First-principles data

[PET-OMat-S (machine-learned potential)] PtW₂S₄Se₂ (Cm) (remark: doubtful: it includes the strain energy of another functional's geometry): ΔH_f = -0.4 eV/atom
[PBEsol] ordered Ge₁.₅Si₁.₅N₄ (Pm): calculated smallest valence-to-conduction band gap at the same k-point = 3.221 eV
[HSE06@PBE] ordered Hf₀.₅Zr₀.₅S₂, two-dimensional crystal: IP = 7.0 eV
[r2SCAN] AlLa₃O₆ (Pm) (remark: doubtful): orientationally averaged effective hole mass (harmonic average) = 5.438 m0
[MACE-MPA-0 (machine-learned potential)] ZrMoCoSi2 (I-4m2), +1% biaxial strain in the (001) plane: atomic volume = 15 Å³ per atom
[r2SCAN] Co (Fm-3m), spins alternating (001) planes: total magnetic moment per atom = 0.0 Bohr magnetons per atom [expt.: Co (fcc, Fm-3m): saturation moment per atom 1.7 μB (bulk phase value)]
[PBE] InSb (C2/m): DOS near E_F (about ±0.2 eV) = 0.579 states/eV per atom, mean Fermi speed = 10.24 10⁵ m/s
[PBE] AlGa₃Eu (I4mm), ε_[001] = +0.8%, uniaxial (remark: doubtful): DOS near E_F (about ±0.2 eV) = 0.386 states/eV per atom, spin polarisation near the Fermi level = 44.38 %
[PET-OMAD-S+D3(BJ) (machine-learned potential)] hexagonal cadmium(II) telluride (P6₃mc): K_0 = 45 GPa [expt.: CdTe (zincblende, F-43m): bulk modulus 42 GPa (powder, high-pressure XRD)]
[PET-OMat-S (machine-learned potential)] FePd (Pm-3m) (remark: not the ground state): atomic volume = 14 Å³ per atom
[PW91] Li₂NaF₃ (Immm): orientationally averaged effective hole mass (harmonic average) = 2.309 m0
[PBE] MgS₂ (C2/m): atomic volume = 21 Å³ per atom
[PET-OMat-S (machine-learned potential)] antiperovskite Sc₃BIn (Pm3̄m): shear modulus (VRH average) = 47.20 GPa, modulus of elasticity (Hill average) = 117.3 GPa, C11 = 149.2 GPa, C12 = 39.26 GPa, C44 = 42.64 GPa, isotropic Poisson ratio (VRH) = 0.242
[LDA] SnRuSr₂O₆ (P4/mmm): DOS near E_F (about ±0.2 eV) = 0.399 states/eV per atom
[PBEsol] Nb₂TaP₃ (Cm), ordered, space group Cm, 25% unlike pairs: ΔH_f = -1.1 eV/atom
[LDA] BiSbSTe₂ (R3m), biaxially strained by -2% in the (0001) plane: atomic volume = 28 Å³ per atom
[PET-OMAD-S+D3(BJ) (machine-learned potential)] CdHgBr2I2 (Pmm2): ΔH_f = -0.8 eV/atom
[PBE] Ga2AlBN4 (Cm): calculated smallest valence-to-conduction band gap at the same k-point = 2.013 eV
[LDA] Ca₂SbVO₆ (I4/m): total magnetic moment per atom = 0.2 Bohr magnetons per atom
[PBE] yttrium oxide iodide (P4/nmm): orientationally averaged effective hole mass (harmonic average) = 0.647 m0
[HSE06] Sc2GeSiO7 (Cm), +1.6% biaxial strain in the (001) plane, other dimensions held (remark: doubtful: it includes the strain energy of another functional's geometry): strain energy per atom = 4.203 meV per atom
[WC] wurtzite magnesium monosulfide: orientationally averaged effective hole mass (harmonic average) = 0.680 m0
[PBEsol] ZnCdSSe (Pmm2), biaxially strained by +2.25% in the (100) plane: strain energy per atom = 7.648 meV per atom, mean in-plane stress (negative in compression) = 2.422 GPa
[PBEsol] Sr2MgWO6 (I4/m), -2% biaxial strain in the (001) plane: strain energy per atom = 7.989 meV per atom, mean in-plane stress (negative in compression) = -5.271 GPa